DFT results

| Formula | Symmetry | Case | observed | Functional | Result |
|---|---|---|---|---|---|
| Cd2S2SeZn | Imm2 | - | - | r2SCAN meta-GGA | calculated smallest direct gap 1.577 eV |
| Bi2Ca4O | I4/mmm | - | - | LAK | calculated smallest direct gap 1.344 eV |
| delta-GaSe | P6_3mc | -2.4% uniaxial strain along [1-100] | GaSe (P63mc): band gap 3.0 eV (film, 2 layers, 77 K, scanning tunnelling spectroscopy) | r²SCAN+D3(BJ) | calculated smallest direct gap 1.649 eV |
| rhombohedral Bi2Te3 | - | +2.4% uniaxial strain along [0001], other dimensions held | unstrained Bi2Te3 (R-3m): smallest direct gap 0.18 eV, hole mass 0.21 m_e (300 K) | HISS | calculated smallest direct gap 1.130 eV; hole mass (harmonic mean over directions) 0.269 m_e |